Calculated properties

Compound  Space group  System  measured  Theory  Volume per atom [Å³/atom]
BSbO4  P3121  -  -  MACE-MPA-0 (machine-learned potential)  12.2
rhombohedral ordered HgSe0.5Te0.5  No. 160  +3% biaxial strain in the (10-10) plane  -  DFT (LDA)  31.8
Ca2ZrTaO6  P4/mmm  -  -  MACE-MPA-0 (machine-learned potential)  13.7
rhombohedral lanthanum manganese oxide LaMnO3  No. 167  spins ferromagnetic  LaMnO3 (R-3c): volume = 11.60 Å³/atom (diffraction)  DFT-PBEsol  11.5
orthorhombic rubidium lithium vanadium oxide Rb2Li3VO4  No. 72  -  -  PBE+U  14.6
trigonal ordered W0.25Mo0.75N  No. 164  -2% uniaxial strain along [1-100]  -  PET-MAD-S 1.6 (machine-learned potential)  9.9
cubic lutetium sulfide LuS  No. 216  -  LuS (Fm-3m): volume = 18.85 Å³/atom (diffraction)  DFT-PBEsol  25.5
hexagonal zinc indium tin oxide ZnIn2SnO6  No. 187  at 3 GPa  -  PET-OMAD-S (machine-learned potential)  12.4
tetragonal GeSi5  No. 119  -  -  PET-MAD-S 1.6 (machine-learned potential)  20.6
monoclinic MoSSe  No. 8  at 2 GPa  -  PET-OMAD-S+D3(BJ) (machine-learned potential)  17.0
RePt2Ni  P4/mmm  -  -  PET-OMat-S (machine-learned potential)  14.3
NiAlF5  C2/m  -1.6% biaxial strain in the (001) plane  -  PBEsol+U  11.1